SO3 (P-421c, #114) by SOGGA11 → threshold energy for strong absorption (10 per micrometer) 6.671 eV, power reflection coefficient at 589 nm 6.795 %, refractive index at 589 nm 1.705, optical constant k at λ = 589 nm 0.000, refractive index at 193 nm 2.232, optical constant k at λ = 193 nm 0.053
BeAg2GeTe3S (P1, #1) by DFT (r2SCAN) → threshold energy for strong absorption (10 per micrometer) 1.499 eV, power reflection coefficient at 589 nm 27.80 %, refractive index at 589 nm 2.690, optical constant k at λ = 589 nm 1.135, refractive index at 193 nm 1.731, optical constant k at λ = 193 nm 2.046
Y6WO12 (R-3, #148), at p = 8 GPa by DD-RSH-CAM → threshold energy for strong absorption (10 per micrometer) 6.020 eV, power reflection coefficient at 589 nm 10.66 %, refractive index at 589 nm 1.970, optical constant k at λ = 589 nm 0.000, refractive index at 193 nm 2.647, optical constant k at λ = 193 nm 0.640
Rb2TlCl5 (I4mm, #107), in the unit cell of Cs2TlCl5 by hybrid DFT (HSE06) → threshold energy for strong absorption (10 per micrometer) 4.253 eV, power reflection coefficient at 589 nm 5.915 %, refractive index at 589 nm 1.643, optical constant k at λ = 589 nm 0.000, refractive index at 193 nm 1.770, optical constant k at λ = 193 nm 0.985
BaCaAl4O8 (Pm, #6), (100) in-plane biaxial strain of -0.75% by DFT-PBEsol → threshold energy for strong absorption (10 per micrometer) 5.317 eV, power reflection coefficient at 589 nm 9.982 %, refractive index at 589 nm 1.924, optical constant k at λ = 589 nm 0.000, refractive index at 193 nm 2.271, optical constant k at λ = 193 nm 0.330
SrCu3InS4 (Ama2) by DFT (r2SCAN) → threshold energy for strong absorption (10 per micrometer) 2.264 eV, power reflection coefficient at 589 nm 26.89 %, refractive index at 589 nm 3.114, optical constant k at λ = 589 nm 0.335, refractive index at 193 nm 2.039, optical constant k at λ = 193 nm 1.635
Pb2CdSn3S6 (C2/m) by r2SCAN-L → threshold energy for strong absorption (10 per micrometer) 1.527 eV, power reflection coefficient at 589 nm 48.24 %, refractive index at 589 nm 4.754, optical constant k at λ = 589 nm 1.905, refractive index at 193 nm 1.054, optical constant k at λ = 193 nm 1.675
HgZn5S5Se (P3m1, #156), -0.8% uniaxial strain parallel to [0001] by AM05 → threshold energy for strong absorption (10 per micrometer) 2.983 eV, power reflection coefficient at 589 nm 22.98 %, refractive index at 589 nm 2.821, optical constant k at λ = 589 nm 0.221, refractive index at 193 nm 2.493, optical constant k at λ = 193 nm 1.850
ZnGeO3 (Pnma) by r2SCAN+D3(BJ) → threshold energy for strong absorption (10 per micrometer) 4.333 eV, power reflection coefficient at 589 nm 12.48 %, refractive index at 589 nm 2.092, optical constant k at λ = 589 nm 0.000, refractive index at 193 nm 2.389, optical constant k at λ = 193 nm 0.512
Y2Se3 (P-3m1), +2.25% shear strain between [1-100] and [0001] by QSGW → threshold energy for strong absorption (10 per micrometer) 3.021 eV, power reflection coefficient at 589 nm 25.77 %, refractive index at 589 nm 3.062, optical constant k at λ = 589 nm 0.000, refractive index at 193 nm 2.226, optical constant k at λ = 193 nm 2.140
AgYF4 (P4/mmm, #123) by TASK → threshold energy for strong absorption (10 per micrometer) 8.120 eV, power reflection coefficient at 589 nm 3.683 %, refractive index at 589 nm 1.475, optical constant k at λ = 589 nm 0.000, refractive index at 193 nm 1.603, optical constant k at λ = 193 nm 0.025
SnGeO2 (Pc, #7), +1% biaxial strain in (010), no Poisson relaxation by hybrid DFT (HSE06) → threshold energy for strong absorption (10 per micrometer) 3.681 eV, power reflection coefficient at 589 nm 18.30 %, refractive index at 589 nm 2.495, optical constant k at λ = 589 nm 0.000, refractive index at 193 nm 1.755, optical constant k at λ = 193 nm 1.277
Ag2HfBr5I (I4mm) by hybrid DFT (HSE06) → threshold energy for strong absorption (10 per micrometer) 3.747 eV, power reflection coefficient at 589 nm 11.83 %, refractive index at 589 nm 2.049, optical constant k at λ = 589 nm 0.000, refractive index at 193 nm 2.135, optical constant k at λ = 193 nm 0.346
ilmenite-type CuVO3 (R-3, #148) by DFT-PBEsol → threshold energy for strong absorption (10 per micrometer) 0.856 eV, power reflection coefficient at 589 nm 55.62 %, refractive index at 589 nm 2.345, optical constant k at λ = 589 nm 3.154, refractive index at 193 nm 2.266, optical constant k at λ = 193 nm 0.794
Y3GaO6 (Cmc21, #36) by DFT (r2SCAN) → threshold energy for strong absorption (10 per micrometer) 5.384 eV, power reflection coefficient at 589 nm 11.05 %, refractive index at 589 nm 1.996, optical constant k at λ = 589 nm 0.000, refractive index at 193 nm 2.510, optical constant k at λ = 193 nm 0.565
SiBr4 (C2/c, #15) by r2SCAN+D3(BJ) → threshold energy for strong absorption (10 per micrometer) 5.069 eV, power reflection coefficient at 589 nm 9.129 %, refractive index at 589 nm 1.866, optical constant k at λ = 589 nm 0.000, refractive index at 193 nm 2.598, optical constant k at λ = 193 nm 0.526
stannite Cu2ZnGeS4, +1.5% shear deformation between [001] and [100] by DFT-PBEsol → threshold energy for strong absorption (10 per micrometer) 1.519 eV, power reflection coefficient at 589 nm 26.78 %, refractive index at 589 nm 2.969, optical constant k at λ = 589 nm 0.684, refractive index at 193 nm 2.442, optical constant k at λ = 193 nm 1.943 [experimental value: unstrained Cu2ZnGeS4 (I-4): refractive index = 2.65 (at 886 nm, variable-angle spectroscopic ellipsometry)]
SeOCl2 (P21/m, #11) by r2SCAN+rVV10 → threshold energy for strong absorption (10 per micrometer) 3.638 eV, power reflection coefficient at 589 nm 13.33 %, refractive index at 589 nm 2.150, optical constant k at λ = 589 nm 0.000, refractive index at 193 nm 1.303, optical constant k at λ = 193 nm 0.467
Hf2SnS4Se2 (P3m1), +0.75% biaxial strain in the (0001) plane by r2SCANh → threshold energy for strong absorption (10 per micrometer) 2.662 eV, power reflection coefficient at 589 nm 26.79 %, refractive index at 589 nm 3.146, optical constant k at λ = 589 nm 0.003, refractive index at 193 nm 2.491, optical constant k at λ = 193 nm 1.676
Zn2Cd2S2SeTe (C2, #5) by PBE0 → threshold energy for strong absorption (10 per micrometer) 3.928 eV, power reflection coefficient at 589 nm 17.94 %, refractive index at 589 nm 2.470, optical constant k at λ = 589 nm 0.000, refractive index at 193 nm 2.969, optical constant k at λ = 193 nm 1.625
chalcopyrite MgSiAs2 (I-42d, #122), (100) in-plane biaxial strain of -1.5% by SCAN → threshold energy for strong absorption (10 per micrometer) 2.649 eV, power reflection coefficient at 589 nm 30.89 %, refractive index at 589 nm 3.502, optical constant k at λ = 589 nm 0.006, refractive index at 193 nm 1.605, optical constant k at λ = 193 nm 2.465
B4P2AsSb (P3m1, #156) by HLE17 → threshold energy for strong absorption (10 per micrometer) 3.511 eV, power reflection coefficient at 589 nm 27.13 %, refractive index at 589 nm 3.174, optical constant k at λ = 589 nm 0.016, refractive index at 193 nm 2.670, optical constant k at λ = 193 nm 3.578
KAlSiO4 (I-4, #82), (001) in-plane biaxial strain of -1% by DFT (r2SCAN) → threshold energy for strong absorption (10 per micrometer) 7.374 eV, power reflection coefficient at 589 nm 4.299 %, refractive index at 589 nm 1.523, optical constant k at λ = 589 nm 0.000, refractive index at 193 nm 1.708, optical constant k at λ = 193 nm 0.004 [experimental value: unstrained KAlSiO4 (kaliophilite): refractive index = 1.532 (at 589 nm, single tabulated index)]
α-PbO2-type SnO2 (Pbcn) by r2SCAN+rVV10 → threshold energy for strong absorption (10 per micrometer) 4.148 eV, power reflection coefficient at 589 nm 12.36 %, refractive index at 589 nm 2.084, optical constant k at λ = 589 nm 0.008, refractive index at 193 nm 2.253, optical constant k at λ = 193 nm 0.528 [experimental value: SnO2 (rutile, P42/mnm): refractive index = 2.006]